With DFT (PBEsol), we obtain for strontium rhodium phosphide (SrRh4P3) (P4/mmm) a V/N of 16 A^3/atom.

Calculations on AlB2N3 (P63mc) with DFT (r2SCAN) yield an onset of the high-absorption region (α ≥ 10/μm) of 6.150 eV, a spectral reflectance at 589 nm of 13.38 %, a real part of the complex refractive index at 589 nm of 2.154, a 589 nm extinction coefficient of 0.000, a real part of the complex refractive index at 193 nm of 2.763 and a 193 nm extinction coefficient of 0.275.

With DFT (r2SCAN), we obtain for W2Mo2Ni intermetallic (P1) ((001) biaxial strain, ε = -0.75%) a V/N of 15 A^3/atom.

With vdW-DF-C09, we obtain for Y6Te2S (C2/m) (using the In6Te2S cell parameters) a theoretical E_gap of 0.0 eV.

Calculations on BaSbAsO6 (P312) with DFT (r2SCAN) yield an isotropic shear modulus μ (Hill approximation) of 49.79 GPa, an E_VRH of 129.6 GPa, a single-crystal elastic constant C11 of 238.9 GPa, a single-crystal elastic constant C12 of 105.7 GPa and a single-crystal elastic constant C13 of 54.90 GPa.

With hybrid DFT (HSE06), we obtain for InAlPSb (P21/m) ((001) biaxial strain, ε = -2%) a theoretical E_gap of 0.0 eV.

Calculations on POF (P21) (uniaxial strain ε = +3.6% along [001]) with rVV10 (remark: doubtful) yield a hole effective mass mh* harmonically averaged over directions of 1.237 m₀.

Calculations on cesium lead antimonide (Cs3PbSb3) (Cm) with DFT (PBEsol) yield a V/N of 44 A^3/atom.

With PET-OMat-S (machine-learned potential), we obtain for lanthanum germanide (LaGe3) (P63/mmc) a lowest zone-center optical phonon frequency (negative if imaginary) of 45.99 1/cm.

Calculations on HgMg2SeTe2 (C222) with DFT (r2SCAN) yield a D_calc of 5.683 g/cm3, a mean nearest-neighbour distance of 2.751 angstrom, an a-axis lattice constant of 4.475 angstrom, a unit cell dimension b of 7.441 angstrom, a cell parameter along the c axis of 10.24 angstrom and a mean Mg-site bond distance (CN = 4) of 2.746 angstrom.

Calculations on Rb3NbSeTe3 (R3m) with PET-OMat-S (machine-learned potential) yield a ΔHf of -0.9 eV atom⁻¹.

Calculations on C2H6Hg (P21/c) (at 1 GPa) with rev-vdW-DF2 yield a me* of 0.82 m₀.

With MACE-MPA-0 (machine-learned potential), we obtain for nickel zirconium oxide (NiZrO3) (R-3) a V/N of 12 A^3/atom.

Calculations on Co3GaAl2 (I4/mmm) (I4/mmm order with 56% unlike pairs) with SCAN yield an electronic DOS in a window of about ±0.4 eV centered on the Fermi energy of 0.495 states/eV per atom.

As measured, Ga2Te5 (I4/m) has a smallest direct gap of 1.36 eV (film, optical absorption corrected for scattering). With evGW0@r2SCAN, we obtain for digallium pentatelluride (I4/m) (+3% [100] uniaxial strain, lateral dimensions fixed) a theoretical E_gap of 1.8 eV.

Calculations on VAu3 (Pm-3m) with hybrid DFT (HSE06) (remark: without LO-TO splitting) yield an ω_max(Γ) of 169 1/cm.

Calculations on WRu2Ni intermetallic (P4/mmm) with hybrid DFT (HSE06) yield a theoretical E_gap of 0.0 eV.

With DFT (r2SCAN), we obtain for RaVF6 (R-3m) a ΔHf of -3.6 eV atom⁻¹.

With r2SCAN+rVV10, we obtain for HfAu5 intermetallic (Cmmm) (remark: doubtful: it includes the strain energy of another functional's geometry) a ΔHf of -0.3 eV atom⁻¹.

With hybrid DFT (HSE06), we obtain for cesium rhodium fluoride (Cs3RhF6) (Fm-3m) a theoretical smallest valence-to-conduction band gap at the same k-point of 4.771 eV and a total energy with respect to the C2/m structure of 6.52 meV atom⁻¹.

Calculations on YAgCuSn (F-43m) (on the lattice of YAgCuPb) with DFT (r2SCAN) yield a spectral reflectance at 589 nm of 61.22 %, a real part of the complex refractive index at 589 nm of 2.979, a 589 nm extinction coefficient of 3.859, a real part of the complex refractive index at 193 nm of 0.946 and a 193 nm extinction coefficient of 2.043.

Calculations on TaVSi2As2 (P4mm) (under biaxial strain of +3.6% in the (110) plane, other dimensions fixed) with r2SCAN-L yield an electronic DOS in a window of about ±0.2 eV centered on the Fermi energy of 0.284 states/eV per atom.

Measurements on CdIn2S4 (Fd-3m) find an electron mass of 0.18 m_e. Calculations on CdIn2S4 (R-3m) with rev-vdW-DF2 yield a me* of 0.34 m₀.

With DFT (r2SCAN), we obtain for Zr3Ru2Cu intermetallic (Cmmm) (using the Zr3Fe2Cu cell parameters) a mean nearest-neighbour distance of 2.757 angstrom and a mean Ru-site bond distance (CN = 8) of 2.763 angstrom.

With hybrid DFT (HSE06), we obtain for Cu4Cd2SnSiS2Se6 (Cm) (+2% uniaxial strain along [001]) a distance from Sn to its farthest first-shell neighbor of 2.539 angstrom and an average strain perpendicular to the loading direction of -0.677 %.

Calculations on C18H10I2O2S2 (P21/c) with r2SCAN+D3(BJ)-ATM yield a ΔHf of -0.1 eV atom⁻¹.

Calculations on Au4Ag2Cd3 intermetallic (C2/m) ((010) biaxial strain, ε = -1.6%) with DFT (PBEsol) yield a V/N of 18 A^3/atom.

With hybrid DFT (HSE06), we obtain for lithium lead manganese chloride (Li2PbMnCl6) (P-1) (spin-parallel state) a maximum local spin moment of 4.548 μ_B.

Calculations on C3Se8 (P-1) (at 2 GPa) with Hartree-Fock yield a theoretical E_gap of 7.2 eV.

With LDA (VWN), we obtain for scandium titanium nitride (Sc2Ti6N) (Fm-3m) (uniaxial strain ε = +3% along [001]) an electronic DOS in a window of about ±0.2 eV centered on the Fermi energy of 1.352 states/eV per atom.

As measured, Ba2IrO4 (I4/mmm) has an ordered moment of 0.34 μB (for Ir, muon spin rotation). With PBEsol+SOC, we obtain for Ba2IrO4 (P2/m) an electronic DOS in a window of about ±0.2 eV centered on the Fermi energy of 0.588 states/eV per atom, a maximum local spin moment of 0.230 μ_B and a largest absolute orbital contribution to an atom's magnetic moment of 0.075 μ_B.

With DFT (PBEsol), we obtain for HfV4CN4 (R3m) a V/N of 9 A^3/atom.